KAsF6 (R-3m): theory against experiment

Volume
- calculated, r2SCAN: 14.04 Å³/atom
- calculated, r²SCAN0: 13.87 Å³/atom
- calculated, PBE: 15.73 Å³/atom
- calculated, r²SCAN+rVV10: 13.47 Å³/atom
- calculated, HSE06: 15.05 Å³/atom
- calculated, WC: 15.14 Å³/atom
- calculated, MACE-MPA-0 (machine-learned potential): 16.06 Å³/atom
- calculated, r²SCAN+D3(BJ)-ATM: 13.77 Å³/atom
- calculated, PET-MAD-S 1.6 (machine-learned potential): 13.94 Å³/atom
- calculated, PBEsol: 14.44 Å³/atom
- measured: 14.11 Å³/atom (diffraction)

Lattice constant a
- calculated, HSE06: 7.529 Å
- calculated, PBEsol: 7.453 Å
- measured: 7.352 Å (diffraction)

Lattice constant c
- calculated, HSE06: 7.356 Å
- calculated, PBEsol: 7.204 Å
- measured: 7.235 Å (diffraction)